Calculated properties

## AgCs2F4 [Cmce]
DFT (PBE) results
density: 4.70 g/cm³
energy above competing phases: -2 meV/atom
cohesive energy: 3.33 eV/atom

## Be2CeCo2 [I4/mmm]
DFT (PBE) results
net moment: 0.0 μB per atom

## IrLi2Mg [Fm-3m]
DFT (PBE) results
density: 6.77 g/cm³
cohesive energy: 3.10 eV/atom
states at Fermi level: 0.42 per eV per atom

## CaO3Re [Pnma]
r2SCAN meta-GGA results
density: 7.79 g/cm³
cohesive energy: 5.94 eV/atom

## InTe2Tl [I-42d]
r2SCAN meta-GGA results
volume: 39 Å³ per atom
measured: InTe2Tl (I4/mcm): volume = 32.38 Å³/atom (diffraction)

## Ru2BeSi [Fm-3m]
r2SCAN meta-GGA results
net moment: 0.0 μB per atom

## BGeLiO4 [I-4]
DFT (PBE) results
energy of formation: -2.1 eV per atom

## laurionite-type HIOPb
DFT (PBE) results
energy of formation: -0.9 eV per atom